Calculated properties

Within PBEsol, tetragonal Ni1 Pb1 Ti1(100) in P4̄m2 (non-spin-polarized) is found to have a surface energy of 1.70 J/m². In the lab, AuI (P42/ncm) shows a bulk modulus of 18.1 GPa (295 K, synchrotron powder XRD in a diamond-anvil cell to 3.3 GPa). Within r2SCAN, AuI in P42/ncm is found to have a bulk modulus of 9 GPa.